In2BiBr (Imm2, no. 44), +2.25% (001) biaxial strain / PET-OMat-S (machine-learned potential) (remark: doubtful: it relaxed to a cell whose proportions differ from the given one's by over 8%) / energy relative to the unstrained structure: 5.355 meV per atom / average in-plane stress (σxx + σyy)/2 (tensile > 0): 1.127 GPa
VOBr, freestanding sheet, in-plane strain: +1.5%, biaxial / BLYP / total magnetic moment per atom: 0.7 Bohr magnetons per atom
Li6CuCl8 (Fm-3m) / MACE-MPA-0 (machine-learned potential) / incompressibility: 32 GPa
ordered W0.375Mo0.625N (Cm, no. 8), +3% (001) biaxial strain / GGA-PBE / longest W–neighbour distance in the first coordination sphere: 2.265 Å / ε⊥ (normal to the (001) plane): -2.120 %
ordered In0.75Al0.25P0.5As0.5 (Cm, no. 8) / vdW-DF-C09 / volume: 26 Å3/atom
GeSb2SeTe3, freestanding sheet, +2% uniaxial strain along the shortest lattice vector, other dimensions fixed / r²SCAN+rVV10 (remark: doubtful) / E_vac − E_CBM: 5.4 eV
Mg2ZnCdO4 (P-4m2), +1% uniaxial strain along [110] / PET-OMat-S (machine-learned potential) / energy relative to the unstrained structure: 0.279 meV per atom / uniaxial normal stress (compression negative): 0.643 GPa
PbCaHfZrO6 (F-43m, no. 216) / r²SCAN / electron effective mass m*: 0.39 m_0
ordered Sn0.1Si0.4Ge0.5 (I-4, no. 82), ε = +1% along [001], all other strain components zero / optB86b-vdW / harmonic mean of the directional hole effective masses: 0.118 m_0
Zr4Al3 (P6/mmm, no. 191), -2.4% (0001) biaxial strain / r²SCAN / density of states N(E) averaged over approximately EF ± 0.2 eV: 0.497 states/eV per atom / energy relative to the unstrained structure: 18.13 meV per atom / average in-plane stress (σxx + σyy)/2 (tensile > 0): -6.225 GPa
CuPt-ordered Ga0.5Al0.5As (R3m, no. 160) / GGA-PBE / lowest zone-center optical phonon frequency (negative if imaginary): 66.22 1/cm
MgNiS2 (Fd-3m) / PET-OMat-S (machine-learned potential) / lowest zone-center optical phonon frequency (negative if imaginary): 96.42 1/cm
LiAuI4 (P2_1/c, no. 14), +1.5% (001) biaxial strain / PBE+D3(BJ) / lattice parameter a: 7.162 Å / b-axis lattice constant: 4.327 Å / unit cell dimension c: 14.18 Å / density ρ: 6.069 g/cc / average nearest-neighbor distance ⟨dNN⟩: 2.723 Å / d_min(Au–first shell): 2.667 Å [lab value: LiAuI4 (P21/c): a = 7.1, b = 4.339 Å (diffraction, on the paper's own axes)]
ordered Mg0.5Zn0.5SnO3 (R3, no. 146) / HSE / computed band gap: 3.7 eV
CdHg2Te3 (Imm2, no. 44), -3% (010) biaxial strain / GGA-PBEsol / volume: 33 Å3/atom
NbTa5C6 (P-3m1, no. 164) / PET-OMAD-S (machine-learned potential) / lowest zone-center optical phonon frequency (negative if imaginary): 68.66 1/cm
CsKBr2 (P-3m1), +1.5% biaxial strain in the (0001) plane, other dimensions held / HSE06+D3(BJ) / computed Eg (direct): 5.499 eV
Pb3Ge5 (C222, no. 21) / DFT-LDA / volume: 22 Å3/atom
ZrGe3O8 (Immm, no. 71) / r²SCAN / E_form: -2.2 eV atom⁻¹
cubic perovskite CsCaBr3 (Pm-3m) / GGA-PBE / volume: 38 Å3/atom
tetragonal Ta5Si3 / r²SCAN / volume: 16 Å3/atom [lab value: volume = 15.76 Å³/atom (diffraction)]
MgGeN2 (R3m, no. 160), +1.5% (0001) biaxial strain / vdW-DF-cx / volume: 13 Å3/atom
ZrNbF6 (Fm-3m, no. 225), -1.5% (001) biaxial strain / PET-OMat-S (machine-learned potential) / energy relative to the unstrained structure: 5.706 meV per atom / average in-plane stress (σxx + σyy)/2 (tensile > 0): -3.333 GPa
ZnAl2ZrN4 (Pm, no. 6) / HSE06@PBE / computed band gap: 3.7 eV